First-principles data

- orthorhombic Fe₇Ni [Pmmm], -2.25% equibiaxial strain in (001): EAM (force field) volume 11.1 A^3/atom
- tetragonal In₄N₂AsSb [P4̄m2]: MS-B86bl density of electronic states g(E) within roughly 0.2 eV on either side of the Fermi level 0.249 states/eV per atom
- trigonal Pb₃In₂Zn₂P₄ [P3̄m1]: PET-OMat-S (machine-learned potential) bulk modulus K 49 GPa
- tetragonal LaCuCoP₂ [I4̄m2]: PET-OMat-S (machine-learned potential) lowest q = 0 optical phonon frequency ν_opt (minus sign if imaginary) 107.9 cm^-1
- orthorhombic Ta₄Mo₃Ir [Pmmm], +0.8% equibiaxial strain in (001): HSE06 calculated energy gap 0.00 eV
- Fe3Pt12Cu [P4/mmm]: SevenNet-0 (machine-learned potential) (remark: not the ground state) bulk modulus K 241 GPa
- AgCd2GaSe4 [Cm], +2% biaxial strain in the (010) plane: SevenNet-0+D3(BJ) (machine-learned potential) energy relative to the unstrained structure 3.820 meV/atom, average in-plane normal stress (+ tensile, − compressive) 1.168 GPa
- monoclinic In₂Al₂BP₅ [Cm], +1.2% equibiaxial strain in (010): PBEsol energy relative to the unstrained structure 3.194 meV/atom, average in-plane normal stress (+ tensile, − compressive) 2.162 GPa
- orthorhombic Cu₃AsTe₄ [Pmn2₁]: PET-MAD-S 1.6 (machine-learned potential) volume 26.7 A^3/atom
- hexagonal TiAgAl [P6₃/mmc]: EAM (force field) Hill-averaged shear modulus G_H 24.84 GPa, Young's modulus (Voigt–Reuss–Hill average) 68.69 GPa, C11 143.3 GPa, C12 84.20 GPa, C13 59.45 GPa, C33 185.0 GPa
- tetragonal Co₅Pt₄ [I4/mmm]: PBEsol+DMFT calculated energy gap 0.00 eV
- orthorhombic Zr₄InBi [Cmmm]: HSE06 density of electronic states g(E) within roughly 0.2 eV on either side of the Fermi level 0.400 states/eV per atom
- trigonal CoPtPd₂Si₅ [P3m1], uniaxial [0001] strain of -1.5%: rMS-RPBEl density of electronic states g(E) within roughly 0.2 eV on either side of the Fermi level 0.376 states/eV per atom
- trigonal ordered La₃MnIn₀.₅Ga₀.₅S₇ [P3], FM spin arrangement: r2SCAN volume 23.6 A^3/atom
- orthorhombic Ru₂Ni₃Al₃Si₂ [Amm2], +3% equibiaxial strain in (001): MVS density of electronic states g(E) within roughly 0.2 eV on either side of the Fermi level 0.336 states/eV per atom
- V3B4 [Immm], -3% uniaxial strain along [001]: r2SCAN volume 8.3 A^3/atom [experiment: unstrained V3B4 (Immm): volume 8.52 Å³/atom (diffraction)]
- tetragonal Sc₂Ge₂O₇ [P4₃2₁2]: r2SCAN formation enthalpy -2.75 eV per atom
- trigonal Ni₅AgIn₉ [P31m]: BEEF-vdW (remark: doubtful: it includes the strain energy of another functional's geometry) formation enthalpy -0.07 eV per atom
- Sc4S2TeSeCl4 [Cm]: rev-vdW-DF2 formation enthalpy -1.95 eV per atom
- trigonal RbLiIrCl₆ [P3̄1c]: PBEsol volume 27.7 A^3/atom
- tetragonal Ti₂NiZn₅ [I4/mmm], -1% equibiaxial strain in (110): r2SCAN volume 13.8 A^3/atom
- rhombohedral La₂NiCdO₆ [R3], ordered R3 structure with 71% unlike-atom pairs: r2SCAN volume 13.3 A^3/atom
- orthorhombic Na₂Cu₃O₄ [Immm]: PBEsol volume 11.0 A^3/atom
- CdSiO3 [P21/c], -2% uniaxial strain along [010]: PBEsol+D3 electron effective mass m* 0.37 mₑ
- hexagonal YRu₂Li₃ [P6/mmm]: WC calculated energy gap 0.00 eV
- rhombohedral Mg₄NiPd₂Ag [R3̄m]: PBEsol reflectance at 589 nm 67.20 %, index of refraction at 589 nm 1.417, optical constant k at λ = 589 nm 3.383, index of refraction at 193 nm 1.022, optical constant k at λ = 193 nm 1.316
- orthorhombic VRhCoPt [Pmmm]: MACE-MPA-0 (machine-learned potential) lowest q = 0 optical phonon frequency ν_opt (minus sign if imaginary) 123.3 cm^-1
- MoN [P63/mmc], +1.5% shear strain between [0001] and [11-20]: r2SCAN density of electronic states g(E) within roughly 0.2 eV on either side of the Fermi level 0.361 states/eV per atom, energy relative to the unstrained structure 1.629 meV/atom, shear stress 3.483 GPa
- Ga4AlN2As3 [R3m], at 10 GPa: PBEsol reflectance at 589 nm 28.93 %, index of refraction at 589 nm 3.300, optical constant k at λ = 589 nm 0.291, index of refraction at 193 nm 1.498, optical constant k at λ = 193 nm 2.689
- LaIn2 [Cmmm], on the lattice of CeIn2: GAM density of electronic states g(E) within roughly 0.4 eV on either side of the Fermi level 0.869 states/eV per atom
- orthorhombic ordered In₀.₂₅Sc₀.₇₅N [Imm2], using the GaSc₃N₄ cell parameters: r2SCAN isotropic aggregate V_S 3.440 km/s, Debye temperature derived from elastic moduli 492.4 K
- tetragonal Na₂ZnSiTe₄ [I4̄]: vdW-DF-C09 (remark: doubtful: it includes the strain energy of another functional's geometry) formation enthalpy -0.43 eV per atom